GeO6PbSr2 (space group Fm-3m) | rSCAN (remark: doubtful: it includes the strain energy of another functional's geometry) | formation energy -2.18 eV/atom
As7Lu2Ni12 (space group P-6) | DFT-PBE | formation energy -0.51 eV/atom
FeNi5O8 (space group R-3m) | PBE+U | formation energy -1.16 eV/atom
ordered Sc0.5Ga0.5N (space group P3m1) | DFT-PBEsol | formation energy -1.12 eV/atom
matlockite ClFPb | SevenNet-l3i5 (machine-learned potential) | formation energy -1.84 eV/atom [lab value: formation enthalpy -534 kJ/mol (tetragonal)]
Pb3Sn (space group C2/m) | DFT-PBEsol | formation energy 0.00 eV/atom
GaInSSe (space group P-6m2) | r2SCAN+D4+SOC | formation energy -0.72 eV/atom
MoNbS2Se2 (space group P3m1) | optB88-vdW | formation energy -0.94 eV/atom
GaSbSe3, sheet | DFT (r2SCAN) (remark: doubtful: it includes the strain energy of another functional's geometry) | formation energy -0.33 eV/atom
NbO6Sr2Zr (space group P4/mmm) | rSCAN (remark: doubtful: it includes the strain energy of another functional's geometry) | formation energy -3.30 eV/atom
BiSb3SeTe5 (space group R3m) | PET-MAD-S 1.6+D3(BJ) (machine-learned potential) | formation energy -0.20 eV/atom
CLi6S (space group P-6m2) | SCAN | formation energy -0.37 eV/atom
CaO6SnTi2 (space group P4mm) | DFT-PBEsol | formation energy -2.80 eV/atom
IScSe2Sn (space group I-4m2) | DFT-PBEsol | formation energy -0.89 eV/atom
Se2TaTe2Zr (space group Cm) | PBE+D3(BJ) | formation energy -0.79 eV/atom
ordered HgSe0.5Te0.5 (space group P3m1) | DFT (LDA) | formation energy -0.17 eV/atom
KLaO6Sn2 (space group I-42m) | SevenNet-l3i5 (machine-learned potential) | formation energy -2.09 eV/atom
CoPtCu2 (space group P4mm) | vdW-DF-C09 (remark: doubtful: it includes the strain energy of another functional's geometry) | formation energy 0.01 eV/atom
HfS8TaV2 (space group P2/m) | DFT (LDA) (remark: doubtful: the cells may be in different spin or electronic states, so their differences needn't come from the stated change) | formation energy -1.11 eV/atom
CuSe (space group P4/nmm) | r2SCAN+D3(BJ) | formation energy -0.11 eV/atom [lab value: CuSe (α, P63/mmc): formation enthalpy -39.5 kJ/mol, or -0.205 eV/atom (298.15 K, direct synthesis calorimetry)]
rutile O2Ti (space group P4_2/mnm) | revTPSS (remark: doubtful: it includes the strain energy of another functional's geometry) | formation energy -2.99 eV/atom [lab value: formation enthalpy -943.9 kJ/mol (298 K, CODATA review of thermochemical data)]
ordered Hf0.25Ti0.75O2 (space group Cmmm) | DFT-PBE | formation energy -3.15 eV/atom
NTi2 (space group R-3m) | rSCAN (remark: doubtful: it includes the strain energy of another functional's geometry) | formation energy -1.40 eV/atom [lab value: NTi2 (P42/mnm): formation enthalpy -397.4 kJ/mol, or -1.373 eV/atom (handbook value quoted as experimental)]
GaS2Se2V (space group Pm) | r2SCAN+rVV10 (remark: doubtful: it includes the strain energy of another functional's geometry) | formation energy -0.64 eV/atom